DFT results

Q: What does r²SCAN give for NaGaCr2O8 (C2/m) (+2.4% biaxial strain in the (100) plane)?
A: The conduction-band effective mass is 2.42 m_0.

Task: estimate the SG4 result for Sc2IrCoGa4 (Amm2, No. 38).
Answer: mean density of states in a window of roughly ±0.2 eV centred on EF 0.682 states/eV per atom

Q: What does HSEsol give for SnTiO3 (I4/m, No. 87)?
A: The calculated E_gap is 2.21 eV.
In experiments on SnTiO3 (R-3), the band gap is 1.82 eV (powder, diffuse reflectance).

Task: estimate the PBEsol result for NbRuFeIn (F-43m, No. 216) (-1.5% isotropic strain within the (001) plane).
Answer: volume per atom 14.6 Å^3/atom

Task: estimate the SG4 result for Ca2Au5Al2 (P4/mmm, No. 123) (+1% biaxial (100) strain at constant perpendicular cell length).
Answer: strain energy 2.250 meV/atom and ⟨σ∥⟩ (tension positive) 1.861 GPa

Q: What does r²SCAN give for K4Mg4As2BiSb (I4mm)?
A: The unit-cell edge length a is 6.648 Å, the unit cell dimension c is 16.15 Å, the mass per unit volume is 3.417 g/cm^3 and the average nearest-neighbor distance ⟨dNN⟩ is 3.051 Å.

Task: estimate the r²SCAN result for Ca2CrO4 (I4/mmm, No. 139).
Answer: heat of formation -2.83 eV atom⁻¹

Q: What does r²SCAN+D3(BJ) give for 15R-ZnS (R3m, No. 160)?
A: The average high-frequency dielectric constant is 5.412, the long-wavelength index of refraction (isotropic average) is 2.326 and the refractive index difference ne − no is 0.010.
Experimentally, ZnS (F-43m) has a refractive index of 2.364 (at 600 nm, minimum deviation in a prism). Experimentally, ZnS (cubic, F-43m) has an electronic permittivity of 5.13. Experimentally, ZnS (wurtzite, P63mc) has a size of the birefringence of 0.004 (single crystal, at 1400 nm).

Q: What does PBEsol+SOC give for YHg2Al2 (I4/mmm)?
A: The volume per atom is 20.7 Å^3/atom.

Q: What does PBEsol give for MgAg2F8 (I422, No. 97)?
A: The median optical transition energy is 4.015 eV.

Task: estimate the WC result for MnGe (P6/mmm) (spins ferromagnetic).
Answer: mean density of states in a window of roughly ±0.4 eV centred on EF 0.696 states/eV per atom, spin polarization near the Fermi level 12.79 % and largest local spin magnetic moment μ_spin 2.027 Bohr magnetons
Experiment gives MnGe (B20, P213) an ordered moment of 1.81 μB (for Mn, neutron powder diffraction).

Q: What does AM05 give for ZrRuCoAl (F-43m, No. 216)?
A: The mean density of states in a window of roughly ±0.2 eV centred on EF is 0.165 states/eV per atom and the Fermi velocity averaged over the Fermi surface is 3.465 10⁵ m/s.

Q: What does r²SCAN give for Ba2Pt4CuGe3 (P-4m2) (on the lattice of Ba2Au4CuGe3)?
A: The mean density of states in a window of roughly ±0.2 eV centred on EF is 0.537 states/eV per atom.

Task: estimate the PET-OMat-S (machine-learned potential) result for Co4ZnIn3 (P4/mmm, No. 123).
Answer: bulk modulus B 131 GPa

Q: What does r²SCAN give for Hf2SiGe3 (C2, No. 5)?
A: The volume per atom is 17.1 Å^3/atom.

Q: What does PBEsol give for PtIrCu2Al6 (P3m1, No. 156)?
A: The mean density of states in a window of roughly ±0.2 eV centred on EF is 0.212 states/eV per atom.

Task: estimate the HSE06 result for Mg8SSe7 (P3m1, No. 156).
Answer: conduction-band effective mass 0.22 m_0

Q: What does r²SCAN give for RuCo3NiAg3 (P1) (P1 order with 43% unlike pairs) (remark: doubtful: it relaxed to a cell whose proportions differ from the given one's by over 8%)?
A: The heat of formation is 0.31 eV atom⁻¹.

Task: estimate the rVV10 result for CdTiN2 (P3m1).
Answer: calculated E_gap 0.64 eV

Q: What does r²SCAN give for Li5HF4 (R-3m)?
A: The heat of formation is -2.67 eV atom⁻¹.

Task: estimate the PBEsol result for In3GaS4Te2 (Cm) (at 6 GPa).
Answer: volume per atom 24.0 Å^3/atom

Q: What does CHGNet 0.3.0 (machine-learned potential) give for FeB (Cmcm, No. 63)?
A: The volume per atom is 8.0 Å^3/atom.
Experimentally, FeB (Pnma) has a volume of 8.23 Å³/atom (300 K, diffraction).

Q: What does r²SCAN+D3(BJ) give for C10H4N2S2 (P-1, No. 2) (2 GPa) (remark: without LO-TO splitting)?
A: The top zone-centre optical mode is 3236 1/cm.

Task: estimate the r²SCAN result for Ca2MoO5 (C2) (-0.75% biaxial strain in the (001) plane).
Answer: calculated Eg (direct) 3.390 eV

Q: What does r²SCAN give for CdS (R3m) (at 1.5 GPa)?
A: The hole eff. mass (directional harmonic avg.) is 0.382 m_0.
As measured, CdS (P63mc) at ambient pressure has a hole mass of 0.8 m_e (300 K).

Task: estimate the LC-ωPBE result for Ga2Al2PAs3 (P3m1) (+1% uniaxial strain along [0001]).
Answer: calculated E_gap 6.15 eV

Task: estimate the MS-B86bl result for Fe2InSi (P4/mmm).
Answer: mean density of states in a window of roughly ±0.2 eV centred on EF 0.863 states/eV per atom, Fermi velocity averaged over the Fermi surface 2.516 10⁵ m/s, spin polarization near the Fermi level -57.04 % and largest local spin magnetic moment μ_spin 0.453 Bohr magnetons

Q: What does HSE06 give for LaCuAuGe2 (I-4m2, No. 119)?
A: The softest optical mode frequency at q = 0 (negative if unstable) is 39.77 1/cm.

Task: estimate the v2-sregTM result for AgMnS2 (P6_3/mmc, No. 194).
Answer: calculated E_gap 0.00 eV

Q: What does LDA give for Mg2Sc2Co (I4/mmm, No. 139) (2 GPa)?
A: The volume per atom is 18.1 Å^3/atom.

Task: estimate the MACE-MPA-0 (machine-learned potential) result for B2 RuAl (Pm-3m, No. 221) (-0.8% isotropic strain within the (110) plane).
Answer: strain energy 2.232 meV/atom and ⟨σ∥⟩ (tension positive) -3.337 GPa

Q: What does PBEsol give for anti-ThCr2Si2-type Er2BiO2 (2.5 GPa)?
A: The total magnetic moment per atom is 1.14 μB/atom.